First-principles data

Crystal  Space group  System  Theory  Remark  Result  experiment
Zr2InC MAX phase  P6_3/mmc, hexagonal  -  DFT (PBEsol)  -  shear modulus 89 GPa; Young's modulus 217 GPa  -
LiOH·H2O  C222_1, orthorhombic  -  r2SCAN+rVV10  -  volume 7.3 Å³/atom  LiH3O2 (C2/m): volume = 7.59 Å³/atom (diffraction)
Li6O2Te  Pnma, orthorhombic  -  r2SCAN meta-GGA  -  net moment 0.00 μB/atom  -
Ti3O3N2  Amm2, orthorhombic  -  HSE06 hybrid DFT  -  volume 11.2 Å³/atom  -
NaSnP  P-3m1  -  r2SCAN+rVV10  -  volume 25.2 Å³/atom  -
LaIr2Si2  I4/mmm  (001) surface, another cut  r2SCAN meta-GGA  -  surface energy 1.45 J/m2  -
rubidium hafnium telluride (Rb4Hf3Te8)  R-3m, rhombohedral  -  r2SCAN+rVV10  -  net moment 0.00 μB/atom  -
Mg2NbN3  C2/m  -  HSE06 hybrid DFT  -  computed band gap 1.78 eV  -
Nb3Al2C2  I4/mmm  -  r2SCAN meta-GGA  -  density 6.15 g/cm³; energy above competing phases 212 meV/atom; cohesive energy 6.36 eV/atom; states at Fermi level 0.48 per eV per atom  -
strontium gallium oxide (SrGa4O7)  P6_3/m, hexagonal  -  r2SCAN meta-GGA  -  energy of formation -2.30 eV/atom  -
La3CBi  Pm-3m, cubic  -  r2SCAN+rVV10  -  net moment 0.00 μB/atom  -
niobium iridium boride (Nb3IrB4)  P-6m2, hexagonal  -  r2SCAN meta-GGA  -  density 9.63 g/cm³; energy above competing phases 109 meV/atom; cohesive energy 7.09 eV/atom; states at Fermi level 0.43 per eV per atom  -
NiTa3S6  P6322  (0001) surface  r2SCAN meta-GGA  -  surface energy 0.52 J/m2  -
GdSn2TaV8O28  P-1, triclinic  -  r2SCAN meta-GGA  the magnetic order is undecided  net moment 0.17 μB/atom  -
cadmium titanium oxide (Cd2TiO4)  Pnma, orthorhombic  -  r2SCAN meta-GGA  -  net moment 0.00 μB/atom  -
AgSO3  P321, trigonal  -  r2SCAN+rVV10  -  density 4.33 g/cm³; energy above competing phases 55 meV/atom; cohesive energy 3.97 eV/atom  -